Computed values

## Ge5Si9 (space group R3m)
AM05 results
remark: doubtful: it includes the strain energy of another functional's geometry
formation energy: 0.02 eV/atom

## Ge5SiN8 (space group Pm, monoclinic)
vdW-DF-C09 results
formation energy: -0.44 eV/atom

## NbTaTiLaO8 (space group P2, monoclinic)
MACE-MPA-0 (machine-learned potential) results
formation energy: -3.09 eV/atom

## WMo3Se8 (space group P-6m2)
rev-vdW-DF2 results
formation energy: -0.65 eV/atom

## NaNSe2 (space group Imm2, orthorhombic)
WC results
remark: doubtful: it includes the strain energy of another functional's geometry
formation energy: 0.23 eV/atom

## PdCoB (space group Fmmm)
DFT-LDA results
remark: doubtful: it includes the strain energy of another functional's geometry
formation energy: -0.06 eV/atom

## Co3WGeSi3 (space group R3, rhombohedral)
r2SCAN meta-GGA results
remark: doubtful: it includes the strain energy of another functional's geometry
formation energy: -0.16 eV/atom

## Zr2Te3Se, 2D slab
DFT-LDA results
remark: doubtful: it includes the strain energy of another functional's geometry
formation energy: -0.91 eV/atom

## W2N (space group I4_1/amd, tetragonal)
DFT (PBEsol) results
formation energy: -0.22 eV/atom
measured: W2N (Fm-3m): formation enthalpy = -17 kcal/mol (298 K)

## Au4BeSe6 (space group R-3m, rhombohedral)
MACE-MPA-0 (machine-learned potential) results
formation energy: -0.04 eV/atom

## AlGaInN3 (space group Cm, monoclinic)
MACE-MPA-0 (machine-learned potential) results
formation energy: -0.63 eV/atom

## Be5CdSb4 (space group P-42m, tetragonal)
DFT (PBEsol) results
formation energy: 0.45 eV/atom

## NbTa3O10 (space group Pm, monoclinic)
BLYP results
remark: doubtful: it includes the strain energy of another functional's geometry
formation energy: -2.98 eV/atom

## K2CoC2O6 (space group Fdd2)
PBE+U results
formation energy: -1.92 eV/atom

## FePt (space group R-3m, rhombohedral)
PET-OMat-S (machine-learned potential) results
formation energy: -0.14 eV/atom
measured: FePt (P4/mmm): formation enthalpy = -46 kJ/mol (high-temperature direct synthesis calorimetry)

## WVS2Se2 (space group P-6m2, hexagonal)
DFT-LDA results
remark: doubtful: it includes the strain energy of another functional's geometry
formation energy: -0.87 eV/atom

## AlIn3As4 (space group Cm, monoclinic), ordered Cm structure with 46% unlike-atom pairs
LAK results
remark: doubtful: it includes the strain energy of another functional's geometry
formation energy: -0.47 eV/atom

## Zr3HfO8 (space group P-4m2, tetragonal)
DFT (PBE) results
formation energy: -3.37 eV/atom

## Cs2BrCl (space group P4/mmm)
DFT (PBEsol) results
formation energy: -1.96 eV/atom

## Sc2Pb2Se5 (space group P3m1, trigonal), ordered P3m1 structure with 29% unlike-atom pairs
PET-OMAD-S (machine-learned potential) results
remark: doubtful: it includes the strain energy of another functional's geometry
formation energy: -1.05 eV/atom

## Ga5AsSb4 (space group P4/mmm, tetragonal)
PET-OMAD-S (machine-learned potential) results
formation energy: 0.12 eV/atom

## SnPb3Se3Te (space group Pm)
rev-vdW-DF2 results
formation energy: -0.48 eV/atom

## Sm3NiCrO8 (space group P-1)
PBE+U results
formation energy: -2.80 eV/atom

## Ge2SSe3 (space group C2, monoclinic)
SevenNet-0 (machine-learned potential) results
formation energy: -0.29 eV/atom

## In2MgN2F2 (space group F-43m, cubic)
DFT (PBE) results
formation energy: -0.91 eV/atom

## MgCd2Co3O6 (space group P3m1)
DFT (PBE) results
formation energy: -1.05 eV/atom

## SnTaS2 (space group P6_3/mmc, hexagonal)
DFT (PBE) results
formation energy: -0.86 eV/atom

## NiPdGe (space group P4/nmm, tetragonal)
RPBE results
remark: doubtful: it includes the strain energy of another functional's geometry
formation energy: -0.42 eV/atom

## Cu8HfSrGe2 (space group Cmmm, orthorhombic)
PET-OMAD-S (machine-learned potential) results
formation energy: -0.14 eV/atom

## MoTi4C5 (space group R-3m, rhombohedral)
DFT (PBEsol) results
remark: doubtful: it includes the strain energy of another functional's geometry
formation energy: -0.77 eV/atom

## Cd2Na2CTe (space group Pmm2, orthorhombic)
MS2 results
remark: doubtful: it includes the strain energy of another functional's geometry
formation energy: 0.28 eV/atom

## AuSbAsI (space group R3m, rhombohedral)
PET-MAD-S 1.6 (machine-learned potential) results
formation energy: 0.09 eV/atom